DFT results

| compound | space group | functional | computed band gap [eV] | expt. |
|---|---|---|---|---|
| Sr<sub>2</sub>FeTaO<sub>6</sub> | C2/m, monoclinic | DFT-HSE06 | 3.64 | Sr2FeTaO6 (alloy, Pnma): band gap = 2.08 eV (nanostructure, diffuse reflectance) |